DFT results

Compound & Symmetry & Case & lab value & Functional & Remark & Cell volume per atom [A^3/atom] \\
\hline
cubic zirconia & - & P = 6 GPa & ZrO2 (Fm-3m) at ambient pressure: volume 10.99 Å³/atom (diffraction) & GGA-PBEsol & - & 10.6 \\
cubic V₂MnO₄ & - & - & volume 11.04 Å³/atom (diffraction) & r²SCAN & - & 10.9 \\
Mn₂CaSrO₆ & P4/mmm & - & - & GGA-PBEsol & not the ground state & 10.6 \\
BiSb5Se6 & P3m1 & - & - & MACE-MPA-0+D3(BJ) (machine-learned potential) & - & 27.2 \\